Simulation summary

DFT-PBEsol run on B1 rubidium fluoride, uniaxial strain ε = +1% along [001] finished: volume = 22 Å³ per atom; vs observed: unstrained RbF (Fm-3m): volume = 22.43 Å³/atom (diffraction)
DFT (LDA) run on Cr2Ru [Fd-3m] finished: volume = 12 Å³ per atom
DFT-r2SCAN run on Sr4MgS5 [I4/mmm] finished: volume = 26 Å³ per atom
DFT-PBEsol run on BaCa4Te3Se2 [Cm], ε_biax = +1.2% in the (010) plane finished: volume = 31 Å³ per atom